First-principles data

With r2SCAN+U, we obtain for MgCrF₅ (space group C2/c) a volume of 12 Å³/atom.
Calculations on Ir₂AsO₅ (space group C2/m) with r2SCAN+rVV10 yield a volume of 13 Å³/atom.
Calculations on YNiRuIrPdZn (space group Cm) with r2SCAN yield a volume of 15 Å³/atom.
With r2SCAN, we obtain for RhPdAs (space group P4/nmm) a volume of 16 Å³/atom.
Calculations on VPt₂Al₃ (space group Pmma) with r2SCAN yield a volume of 15 Å³/atom.
Calculations on Mo4Sb2Te11 (space group R3) with optB86b-vdW yield a volume of 30 Å³/atom.
Calculations on RbNaCoMnSe3 (space group P-1) with r2SCAN yield a volume of 27 Å³/atom.
With r2SCAN, we obtain for TlPr₂MnTe₅ (space group Pbam) a volume of 33 Å³/atom.
With r2SCAN, we obtain for Sr₂RhO₅ (space group Pna2₁) a volume of 13 Å³/atom.
With r2SCAN+rVV10, we obtain for Sr₂ZnGeS₅ (space group Pbca) a volume of 23 Å³/atom.
With r2SCAN+rVV10, we obtain for Pd₂As (space group Cmc2₁) a volume of 15 Å³/atom. When it is measured, the volume is 14.98 Å³/atom (diffraction).
Calculations on TlSn₂Sb (space group Pmmn) with r2SCAN+rVV10 yield a volume of 36 Å³/atom.
Calculations on Cu3SiO3 (space group P1) with r2SCAN yield a volume of 13 Å³/atom.
Calculations on Sc6MnNi (space group P-4) with r2SCAN yield a volume of 21 Å³/atom.
With r2SCAN, we obtain for cubic magnesium germanide a volume of 22 Å³/atom.
With r2SCAN, we obtain for Fe3IrCd (space group Pmma) a volume of 14 Å³/atom.